DFT results

Calculations on orthopyroxene-type MnGeO3 with revPBE+D3 (remark: D3 may have made this false) yield a lattice parameter along the a axis of 5.481 angstrom, a unit-cell edge length b of 19.412 angstrom and a c lattice constant of 9.242 angstrom. When it is measured, a = 5.477, b = 19.267, c = 9.248 Å (diffraction, on the paper's own axes). With vdW-DF2, we obtain for T′-Nd2CuO4 [I4/mmm] a lattice parameter along the a axis of 4.062 angstrom and a c lattice constant of 12.561 angstrom. As measured, Nd2CuO4 (I4/mmm) has a = 3.944 Å (tetragonal). Calculations on SrCu2O2 (strontium copper oxide) [I41/amd] with BEEF-vdW yield a lattice parameter along the a axis of 5.606 angstrom and a c lattice constant of 9.892 angstrom. In experiments on SrCu2O2 (I41/amd), a = 5.48, c = 9.82 Å. Calculations on delafossite CuInO2 [R-3m] with SCAN yield a lattice parameter along the a axis of 3.303 angstrom and a c lattice constant of 17.259 angstrom. Measurements on it find a = 3.292, c = 17.388 Å (diffraction). Calculations on β-NaBH4 [P42/nmc] with RPBE yield a lattice parameter along the a axis of 4.509 angstrom and a c lattice constant of 6.027 angstrom. Measurements on it find a = 4.332, c = 5.869 Å (10 K, neutron powder diffraction). Calculations on zinc-blende MgS with vdW-DF3-opt2 yield a lattice parameter along the a axis of 5.664 angstrom. As measured, it has a = 5.62 Å (zincblende). With B3LYP, we obtain for YCl3 (yttrium chloride) [C2/m] (remark: it relaxed far from the starting structure) a lattice parameter along the a axis of 7.063 angstrom, a unit-cell edge length b of 12.234 angstrom, a c lattice constant of 9.918 angstrom and a β of 103.94 degrees. Measurements on YCl3 (C2/m) find a = 6.92, b = 11.94, c = 6.44 Å (diffraction, on the paper's own axes). Calculations on Mo2C (molybdenum carbide) [Pbcn] with r2SCAN+rVV10 yield a lattice parameter along the a axis of 4.713 angstrom, a unit-cell edge length b of 6.042 angstrom and a c lattice constant of 5.201 angstrom. As measured, it has a = 4.733, b = 6.029, c = 5.205 Å (orthorhombic beta phase, 300 K, Pbcn setting, powder XRD, on the paper's own axes).